CrHfN₃Ta (Imm2, #44) by PET-OMat-S (machine-learned potential) (remark: doubtful: it relaxed to a cell whose proportions differ from the given one's by over 8%) => volume per atom 11 A^3/atom
AlAu (001) (Pnma, #62), 6.3 Å thick layer by PBEsol => calculated band gap 0.0 eV [measured: bulk AlAu (phase not stated): band gap = 0 eV (metallic, no gap)]
Ga3Al2InN6 (P31m) by PBEsol => B0 183 GPa
ordered Cd₀.₂₅Zn₀.₇₅O (Cm, #8) by HSE06+D4 => calculated maximum gap around the Fermi energy 1.891 eV, calculated occupied-unoccupied gap 1.891 eV [measured: Cd0.25Zn0.75O (alloy, P63mc): band gap = 2.46 eV (film, near-band-edge luminescence)]
2H-CdI₂, 2D sheet, N = 4 layers by PET-OMAD-S+D3(BJ) (machine-learned potential) => energy of cleavage 0.4 J m-2
CHf, slab model of the (001) surface, thickness ≈ 12 Å, W substituted for the outermost Hf by PBE => electronic DOS in a window of about ±0.2 eV centered on the Fermi energy 0.524 states/eV per atom
I₂Zn (P4₂/nmc, #137) by LDA => volume per atom 33 A^3/atom
Sc2AlN3 (P-3m1), (10-10) surface, 10.7 Å film by PBEsol => average nearest-neighbor distance 2.022 Å, distance between the top and bottom atomic planes of the slab 9.404 Å, closest atom–atom distance 1.878 Å
Ag₂AlSc (Fm3̄m, #225) by PBEsol => electronic DOS in a window of about ±0.2 eV centered on the Fermi energy 0.390 states/eV per atom, mean Fermi velocity ⟨vF⟩ 6.114 10⁵ m/s
CoIn₂Ni (110) (P4/mmm, #123), 6.6 Å thick layer by PBEsol => vacuum work function 4.6 eV
ferroelectric NNaO₂ (110), 14.8 Å thick layer by PBEsol => electron affinity 3.3 eV
ordered SnS₁.₅Te₀.₅ (Ima2, #46), neutral S self-interstitial (Sᵢ), 24-atom simulation cell by PBE => displacement d_max of the most displaced host atom 0.909 Å
Ga₃O₆Sc (R3, #146) by PBEsol => static k value 17
Al2In3P3Sb2 (Cm) by PBE => E_mix (ref. In₅P₃Sb₂ and Al₅P₃Sb₂, both Cm) 12.06 meV atom⁻¹
Pt2Si (I4/mmm), (101) surface, 9.9 Å film by PBEsol => electronic DOS in a window of about ±0.2 eV centered on the Fermi energy 0.309 states/eV per atom
Mo2As3P (Cm) by PBEsol => ΔEf -0.4 eV atom⁻¹
Al₂BaTe₄ (100) (I422, #97), 12.7 Å thick layer by HSE06 => calculated band gap 2.6 eV
ordered In₀.₅Al₀.₅P₀.₅Sb₀.₅ (112̄0) (R3m, #160), 8.4 Å thick layer by RPBE => electron affinity 3.7 eV
La₃Pt₂ (R3̄, #148) by r2SCAN => electronic DOS in a window of about ±0.4 eV centered on the Fermi energy 0.911 states/eV per atom
As₂IrLaNi (Cmme, #67), Co on the Ni site (CoNi), 1-in-6 replacement by PBE => electronic DOS in a window of about ±0.4 eV centered on the Fermi energy 0.575 states/eV per atom, spin polarization near the Fermi level -8.27 %, total spin moment ms of the cell 1.055 μB, highest spin magnetic moment among all atomic sites 0.991 μB
Co₂PtSi₆ (Immm, #71), neutral Co vacancy (VCo), 36-atom simulation cell by PBE => average outward displacement of the defect's nearest neighbors -0.062 Å, displacement d_max of the most displaced host atom 0.128 Å
HfMn₂ (P6₃/mmc, #194) by r2SCAN (remark: doubtful: it includes the strain energy of another functional's geometry) => ΔEf 0.0 eV atom⁻¹ [measured: formation enthalpy = -61 kJ/mol (give or take 0.021, by direct synthesis calorimetry)]
B2AsN (P-4m2) by PBEsol => Voigt–Reuss–Hill shear modulus 174.6 GPa, E_VRH 408.3 GPa, E_mix (ref. BAs and BN, both F4̄3m) 715.8 meV atom⁻¹, ν (Hill average) 0.170, longitudinal sound speed in the polycrystalline material 9.514 km/s, transverse elastic wave velocity in the polycrystal 6.001 km/s
Mo₂NbS₈W (P6̄m2, #187), In on the Mo site (InMo), 1-in-8 replacement by GFN1-xTB (tight binding) (remark: doubtful: it relaxed to a cell whose proportions differ from the given one's by over 8%) => electronic DOS in a window of about ±0.4 eV centered on the Fermi energy 0.389 states/eV per atom